Task: estimate the r²SCAN result for a two-dimensional structure of ordered In₀.₅Ga₀.₅Te (remark: doubtful).
Answer: ionization potential (IP) 5.6 eV

Task: estimate the LDA result for NaAgSe (space group P4/nmm) (+0.75% biaxial strain in the (001) plane).
Answer: out-of-plane strain normal to (001) -0.686 %

Task: estimate the PBEsol result for CdSiO₃ (space group R32) (on the lattice of ZnSiO3) (remark: without LO-TO splitting).
Answer: highest optical phonon frequency at Γ 960 cm⁻¹

Q: What does RPBE give for cristobalite-type BPO4 (space group I-4) (-1.5% uniaxial strain along [110], other dimensions held) (remark: doubtful)?
A: The harmonic average of the effective mass of holes over crystal directions is 3.869 m_e.

Q: What does CHGNet 0.3.0 (machine-learned potential) give for rutile SnO2 (space group P42/mnm)?
A: The isotropic shear modulus μ (Hill approximation) is 55.15 GPa, the isotropic Young's modulus in the Voigt–Reuss–Hill (VRH) scheme is 147.1 GPa, the C11 is 171.3 GPa, the C12 is 132.2 GPa, the C13 is 112.3 GPa and the C33 is 296.1 GPa.
In the lab, SnO2 (P42/mnm) shows a shear modulus of 101.67 GPa (rutile, 298 K, Hill average from single-crystal constants, ultrasonic pulse), a Young's modulus of 263 GPa (298 K), a C11 of 261.7 GPa (single crystal), a C12 of 177.2 GPa (cassiterite (rutile structure), 298 K), a C13 of 155.5 GPa (cassiterite (rutile structure), 298 K) and a C33 of 449.6 GPa (single crystal).

Q: What does CHGNet 0.3.0 (machine-learned potential) give for ZrO2 (space group P42/nmc) (+2% uniaxial strain along [001])?
A: The wavenumber of the lowest-lying optical phonon at the Brillouin zone centre (negative if imaginary) is -62.27 cm⁻¹.

Q: What does LDA give for a two-dimensional structure of HfSe₂?
A: The harmonic average of the effective mass of holes over crystal directions is 0.154 m_e.

Task: estimate the HSE06 result for a sheet of HfPtSe2Te2.
Answer: computed energy gap 0.8 eV